DFT results

C54 TiSi2 (space group Fddd); TM; volume 13.7 Å³ per atom [lab value: volume = 14.14 Å³/atom (diffraction)]
silicon carbide (space group #136), -1% [100] uniaxial strain; GGA-PBEsol; volume 10.7 Å³ per atom [lab value: unstrained SiC (R3m): volume = 10.33 Å³/atom (diffraction)]
Zn4SSe2Te (space group I-42m), -3% uniaxial strain along [001]; LDA; volume 22.1 Å³ per atom
LiTaRuPb (space group #216); LDA; volume 15.6 Å³ per atom
La2CuOsSi6 (space group #38); PET-OMAD-S (machine-learned potential); volume 17.4 Å³ per atom
ScZrRhCu (space group #216), under an applied pressure of 3 GPa; PET-OMAD-S (machine-learned potential); volume 16.4 Å³ per atom
In2Ga2AlN5 (space group #160); GFN1-xTB (tight binding); volume 14.4 Å³ per atom
NiRh2Ga3 (space group #123); LDA; volume 12.7 Å³ per atom
calcio-olivine (C2S); r²SCAN+D3(BJ); volume 13.5 Å³ per atom [lab value: volume = 13.81 Å³/atom (diffraction)]
Co4Al4Si3Ge (space group #107); SevenNet-l3i5 (machine-learned potential); volume 13.6 Å³ per atom
hcp scandium (space group #194); TM; volume 24.4 Å³ per atom [lab value: volume = 24.81 Å³/atom (diffraction)]
CsLiMgS2 (space group C2/m); r²SCAN; volume 25.2 Å³ per atom
La3SbBiAs (space group #15); GGA-PBEsol; volume 32.4 Å³ per atom
RbScPH (space group #186); GGA-PBEsol; volume 25.3 Å³ per atom
PtTiNb2S8 (space group P3m1), +2.4% biaxial strain in the (0001) plane; r²SCAN+D3(BJ)-ATM; volume 20.1 Å³ per atom
La3Sn (space group #221); GGA-PBEsol; volume 30.2 Å³ per atom [lab value: volume = 33.65 Å³/atom (diffraction)]
Zn2AgB (space group #160); r²SCAN; volume 13.4 Å³ per atom
CaAg2 (space group #74); HISS; volume 24.1 Å³ per atom [lab value: volume = 23.05 Å³/atom (diffraction)]
Cs6B2S5O (space group #6); GGA-PBEsol; volume 46.3 Å³ per atom
Ag2SnH6 (space group #164); HSE (remark: doubtful: it relaxed to a cell whose proportions differ from the given one's by over 8%); volume 15.3 Å³ per atom
Sr2AuAs (space group #160); GGA-PBEsol; volume 31.7 Å³ per atom
magnetite (Fe3O4) (space group Fd-3m), at 5 GPa; r²SCAN; volume 10.5 Å³ per atom [lab value: Fe3O4 (Fd-3m) at ambient pressure: volume = 10.53 Å³/atom (8 K, diffraction)]
HfTaAu (space group #129); LAK; volume 19.7 Å³ per atom
CaMg2Al6C6 (space group #162); r²SCAN+D4; volume 11.9 Å³ per atom